Computed values

Within r2SCAN+U+rVV10, Mg3NiO4 [Pm-3m, #221] is found to have a largest atomic moment of 1.64 μB, a magnetisation of 0.00 T and a lead of parallel spins over the best other order of -141 meV per magnetic atom. Within hybrid DFT (HSE06), O10Sb2Se3 [C2/c, #15] is found to have a net magnetic moment of 0.00 μB per atom. Within DFT (r2SCAN), Al5Co6Si [Cmmm, #65] is found to have a formation energy of -0.54 eV per atom. Within DFT (r2SCAN), Ca4Co3NiO24Si8 [P1, #1] is found to have a shear modulus of 65 GPa and a Young's modulus of 165 GPa. Ruddlesden-Popper Sr3Fe2O6 [I4/mmm] was studied in DFT (r2SCAN), where its volume equals 13.7 Å³ per atom. B4O11Sc2Sr2 [P-1, #2] was studied in DFT (r2SCAN), where its density equals 3.65 g/cm³, its energy above competing phases equals 0 meV/atom and its cohesive energy equals 6.73 eV/atom. As4Si3 [P-43m, #215] was studied in r2SCAN+rVV10, where its shear modulus equals 47 GPa and its Young's modulus equals 115 GPa. Within r2SCAN+U, Sr2CoWO6 [P21/c] is found to have a volume of 12.5 Å³ per atom. Measurements on it find a volume of 12.39 Å³/atom (diffraction).